First-principles data

Cd2P3Cl (No. 15) was studied in PBE, where its volume equals 23.2 Å^3/atom. In experiments on Cd2P3Cl (Cc), the volume is 22.13 Å³/atom (diffraction).